Q: What does r2SCAN meta-GGA give for SnS2 [Fd-3m, #227]?
A: The dE_g/dT at room temperature is -0.55 meV/K, the ΔEg(ZPR) is -129 meV, the band gap renormalization at room temperature is -235 meV, the band gap shift ΔEg at room temperature relative to 0 K is -106 meV and the average electronic dielectric constant is 6.40.
As measured, SnS2 (P-3m1) has an electronic permittivity of 5.7 (along c).

Task: estimate the r2SCAN meta-GGA result for D024 HfPd3 [P6_3/mmc, #194].
Answer: mean vibrational wavenumber of the Hf sublattice 110 cm⁻¹ and mean vibrational wavenumber of the Pd sublattice 148 cm⁻¹

Task: estimate the r2SCAN meta-GGA result for CaRu2O6 [Pnma, #62].
Answer: average on-site harmonic force constant for calcium 115 N/m, average on-site harmonic force constant for ruthenium 476 N/m and average on-site harmonic force constant for oxygen 203 N/m

Task: estimate the HSE06+SOC result for conduction electrons in Li5NBr2 [Immm, #71].
Answer: maximum PF/τ at room temperature 2.5 ×10¹⁰ W/(m K² s), maximum PF/τ at 600 K 8.7 ×10¹⁰ W/(m K² s) and maximum PF/τ at 900 K 21 ×10¹⁰ W/(m K² s)

Q: What does r2SCAN+SOC give for holes in CuGaI4 [I-4]?
A: The maximum PF/τ at room temperature is 8.6 ×10¹⁰ W/(m K² s), the maximum PF/τ at 600 K is 20 ×10¹⁰ W/(m K² s) and the maximum PF/τ at 900 K is 26 ×10¹⁰ W/(m K² s).

Q: What does r2SCAN+U give for triple perovskite Ba3CoNb2O9 (at 600 K)?
A: The lattice thermal conductivity κL of an individual 100 nm crystallite along the a axis is 2.4 W/(m K), the lattice thermal conductivity κL of an individual 100 nm crystallite along the b axis is 2.4 W/(m K) and the intragrain lattice thermal conductivity along c for a grain size of 100 nm is 2.0 W/(m K).

Task: estimate the r2SCAN meta-GGA result for Sn(SO3)2 [P21/c] (remark: without LO-TO splitting).
Answer: top zone-centre optical mode 1042 cm⁻¹

Task: estimate the r2SCAN+rVV10 result for AuSO4 [Pbca, #61] (remark: without LO-TO splitting).
Answer: top zone-centre optical mode 1330 cm⁻¹

Q: What does r2SCAN meta-GGA give for Y2Ti4O11 [C2/c, #15] (at 300 K)?
A: The median mean free path Λ of thermal energy carriers is 11 nm, the median vg of heat-carrying phonons is 3.1 km s⁻¹ and the median relaxation time of heat-carrying phonons is 3.4 ps.

Task: estimate the r2SCAN and r2SCAN+rVV10 result for BaAg2SiSe3S [Cm, #8].
Answer: RI for light linearly polarised in the direction θ = 86° (from z), φ = 180° (from x) 2.380, RI for light linearly polarised in the direction θ = 4° (from z), φ = 0° (from x) 2.596 and refractive index nb (E ∥ b) 2.612

Task: estimate the r2SCAN+SOC result for Ca2MgAsP [Cmc21].
Answer: intrinsic σ/τ at 900 K 0.00025 ×10¹⁸ per Ω m s

Q: What does HSE06+SOC give for holes in BaSrMgSb2 [Cmc21]?
A: The peak τ-scaled power factor σS²/τ at room temperature under the constraint abs(S) ≥ 100 μV K⁻¹ is 2.9 ×10¹⁰ W/(m K² s).

Q: What does r2SCAN+U give for SrMg14NiO16 [P4/mmm, #123]?
A: The one-dimensional rms displacement of Sr atoms at 0 K is 0.035 Å, the one-dimensional rms displacement of Mg atoms at 0 K is 0.049 Å, the one-dimensional rms displacement of Ni atoms at 0 K is 0.038 Å and the one-dimensional rms displacement of O atoms at 0 K is 0.055 Å.

Q: What does r2SCAN+SOC give for conduction electrons in monazite LaPO4 (remark: The electrons are so heavy that they may hop rather than move in bands, which the calculation assumes)?
A: The thermopower at room temperature for a doping level of 1e+18 cm⁻³ is -837 μV K⁻¹, the thermopower at room temperature for a doping level of 1e+19 cm⁻³ is -638 μV K⁻¹, the thermopower at room temperature for a doping level of 1e+20 cm⁻³ is -440 μV K⁻¹ and the thermopower at room temperature for a doping level of 1e+21 cm⁻³ is -240 μV K⁻¹.

Task: estimate the r2SCAN+U+rVV10 result for Mn5SnO12 [C2/m, #12] (at 300 K).
Answer: median vg of heat-carrying phonons along the κ_max direction 4.2 km s⁻¹ and κ-weighted median phonon lifetime for transport along the most conductive direction 9.0 ps

Task: estimate the r2SCAN meta-GGA result for BeGeAsP [Cc].
Answer: effective e33 along the optimum direction 0.21 C/m², maximum longitudinal piezoelectric strain coefficient 1.3 pC/N, largest shear piezoelectric modulus d 1.9 pC/N, absolute hydrostatic piezoelectric constant dh 0.6 pC/N, largest longitudinal open-circuit electric field per unit uniaxial stress 12.4 mV m/N and largest squared electromechanical coupling coefficient for thickness vibration 0.2 %

Q: What does r2SCAN meta-GGA give for LaPS [Pnma, #62] (at 600 K)?
A: The v_median of heat carriers along the axis of smallest κ is 2.1 km s⁻¹ and the median τph (heat carriers, lowest-κ direction) is 8.1 ps.

Task: estimate the r2SCAN+rVV10 result for Tl2B2Se7 [C2/c, #15].
Answer: mean vibrational wavenumber of the Tl sublattice 41 cm⁻¹, mean vibrational wavenumber of the B sublattice 576 cm⁻¹ and mean vibrational wavenumber of the Se sublattice 150 cm⁻¹

Q: What does r2SCAN+rVV10 give for Pr3Au3Bi4 [I-43d, #220] (at 300 K)?
A: The wavenumber below which modes carry 50% of the heat in a polycrystal with 100 nm grains is 30 cm⁻¹ and the wavenumber below which modes carry 90% of the heat in a polycrystal with 100 nm grains is 79 cm⁻¹.

Q: What does r2SCAN+SOC give for conduction electrons in SrAgP [P6_3/mmc, #194] (remark: The undoped crystal's own electrons and holes change the coefficient by 10 μV/K or more up to 10¹⁸ per cm³ at 600 K and up to 10¹⁹ at 900 K, and the second set's often at heavier doping and lower temperature too. Those values, of which some even have their sign reversed, hang on the gap, and on giving electrons and holes the same relaxation time. r2SCAN usually makes a gap too narrow. HSE06 gives these bands a gap of 0.89 eV)?
A: The thermopower at room temperature for a doping level of 1e+18 cm⁻³ is -614 μV K⁻¹, the thermopower at room temperature for a doping level of 1e+19 cm⁻³ is -420 μV K⁻¹, the thermopower at room temperature for a doping level of 1e+20 cm⁻³ is -244 μV K⁻¹ and the thermopower at room temperature for a doping level of 1e+21 cm⁻³ is -100 μV K⁻¹.

Task: estimate the r2SCAN meta-GGA result for CaZnGeO4 [Cmcm, #63] (at 600 K).
Answer: median vg of heat-carrying phonons along the κ_max direction 3.2 km s⁻¹ and κ-weighted median phonon lifetime for transport along the most conductive direction 3.5 ps

Q: What does HSE06+SOC give for electrons in Sn2IF3 [Cmcm]?
A: The thermopower at room temperature for a doping level of 1e+18 cm⁻³ is -504 μV K⁻¹, the thermopower at room temperature for a doping level of 1e+19 cm⁻³ is -318 μV K⁻¹, the thermopower at room temperature for a doping level of 1e+20 cm⁻³ is -175 μV K⁻¹ and the thermopower at room temperature for a doping level of 1e+21 cm⁻³ is -64 μV K⁻¹.

Q: What does r2SCAN meta-GGA give for Sr4GaRuO8 [Cmmm, #65]?
A: The one-dimensional rms displacement of Sr atoms at 0 K is 0.039 Å, the one-dimensional rms displacement of Ga atoms at 0 K is 0.035 Å, the one-dimensional rms displacement of Ru atoms at 0 K is 0.029 Å and the one-dimensional rms displacement of O atoms at 0 K is 0.060 Å.

Q: What does r2SCAN meta-GGA give for SrRu2O6 [P-31m, #162]?
A: The per cent change in a-axis length for a unit-cell volume change of 1 per cent is 0.13 and the percentage lattice strain Δc/c at 1% volume dilatation is 0.74.

Q: What does r2SCAN meta-GGA give for RbSmO2 [R-3m]?
A: The volume is 18 Å3/atom.
As measured, it has a volume of 18.23 Å³/atom (diffraction).

Task: estimate the r2SCAN+U result for BaMn(BO3)2 [R-3, #148] (at 300 K).
Answer: third- to second-order force ratio F3/F2 in percent at classical thermal displacements 14, 4ph percentage of the scattering rate of heat-carrying modes 10 and percentage of lattice thermal conductivity from wave-like tunnelling 4

Task: estimate the r2SCAN+U and HSE06 result for Sr2TaMoO6 [I4/m, #87] (remark: has imaginary modes).
Answer: high-frequency dielectric constant ε∞ 5.06, optical refractive index 2.25, refractive index anisotropy (Δn) 0.088, R (below Eg) 0.148, electronic polarisability 18.0 Å³ per formula unit and frequency of the highest polar LO mode 748 cm⁻¹

Q: What does HSE06+SOC give for conduction electrons in LaGaTiO5 [C2/c, #15]?
A: The thermopower at 900 K for a doping level of 1e+18 cm⁻³ is -803 μV K⁻¹, the thermopower at 900 K for a doping level of 1e+19 cm⁻³ is -605 μV K⁻¹, the thermopower at 900 K for a doping level of 1e+20 cm⁻³ is -409 μV K⁻¹ and the thermopower at 900 K for a doping level of 1e+21 cm⁻³ is -224 μV K⁻¹.

Task: estimate the r2SCAN meta-GGA result for ordered In0.5Ga1.5O3 [Cm, #8] (remark: signs depend on the cell's orientation).
Answer: frequency-doubling coefficient d11 -2.50 pm/V, frequency-doubling coefficient d32 -1.03 pm/V, frequency-doubling coefficient d33 0.49 pm/V, frequency-doubling coefficient d31 -0.46 pm/V, frequency-doubling coefficient d13 0.25 pm/V and frequency-doubling coefficient d12 -0.18 pm/V

Q: What does r2SCAN+rVV10 give for Tb(OH)2Cl [P21/m] (remark: without LO-TO splitting)?
A: The top zone-centre optical mode is 3734 cm⁻¹.

Task: estimate the r2SCAN+rVV10 result for Ca5MgTe6 [C2/m].
Answer: Ca a-axis RMS displacement at 298 K 0.110 Å, Ca rms displacement from equilibrium along b, ⟨u_b²⟩^(1/2), at 298 K 0.109 Å, rms displacement of Ca along c at 298 K 0.110 Å, Mg a-axis RMS displacement at 298 K 0.140 Å, Mg rms displacement from equilibrium along b, ⟨u_b²⟩^(1/2), at 298 K 0.139 Å and rms displacement of Mg along c at 298 K 0.141 Å

Q: What does r2SCAN meta-GGA give for MgSiO3 [Pbcn, #60] (at 300 K)?
A: The median vg of heat-carrying phonons along the κ_max direction is 3.5 km s⁻¹ and the κ-weighted median phonon lifetime for transport along the most conductive direction is 2.4 ps.